{"formula": "TiAs", "sg": "P-6m2", "case": "biaxial ε_∥ = -3%, (0001) plane", "xc": "DFT-HSE06", "volume per atom [Å³ per atom]": 16.6}
{"formula": "HfZr3Pt2", "sg": "P4mm", "xc": "optB88-vdW", "volume per atom [Å³ per atom]": 19.9}
{"formula": "Ga7P3As4", "sg": "R3m", "xc": "DFT-r2SCAN", "volume per atom [Å³ per atom]": 21.6}
{"formula": "Cu2Co3La", "sg": "P6/mmm", "xc": "PET-OMat-S (machine-learned potential)", "volume per atom [Å³ per atom]": 14.9}
{"formula": "Al2NP", "sg": "Pmn2_1", "xc": "rMS-RPBEl", "volume per atom [Å³ per atom]": 14.9}
{"formula": "B2NP", "sg": "P-4m2", "case": "biaxial ε_∥ = +2.4%, (110) plane", "xc": "DFT-PBEsol", "volume per atom [Å³ per atom]": 8.8}
{"formula": "PtZn3", "sg": "P4/mmm", "xc": "DFT-r2SCAN", "volume per atom [Å³ per atom]": 14.3}
{"formula": "Cs2Ga2As2O", "sg": "C2/m", "xc": "DFT (LDA)", "volume per atom [Å³ per atom]": 25.0}
{"formula": "TiRhAg2Al8", "sg": "P422", "xc": "PET-OMat-S (machine-learned potential)", "volume per atom [Å³ per atom]": 17.5}
{"formula": "Ni2LiP2", "sg": "Fmmm", "expt.": "Ni2LiP2 (I4/mmm): volume = 13.04 Å³/atom (diffraction)", "xc": "PET-OMat-S (machine-learned potential)", "volume per atom [Å³ per atom]": 13.0}
{"formula": "NaPS2", "sg": "C2/c", "xc": "DFT-r2SCAN", "volume per atom [Å³ per atom]": 21.7}
{"formula": "LaMoN2", "sg": "P4/mmm", "xc": "TM", "volume per atom [Å³ per atom]": 14.2}
{"formula": "Ru2N", "sg": "R-3m", "case": "at 8 GPa", "xc": "DFT-HSE06", "volume per atom [Å³ per atom]": 10.5}
{"formula": "Pt3Sb", "sg": "P6_3/mmc", "xc": "MS-B86bl", "volume per atom [Å³ per atom]": 16.5}
{"formula": "Si3Ge7", "sg": "R3m", "xc": "DFT-PBEsol", "volume per atom [Å³ per atom]": 21.9}
{"formula": "AlRu2YSi", "sg": "I4mm", "xc": "MACE-MPA-0 (machine-learned potential)", "volume per atom [Å³ per atom]": 17.6}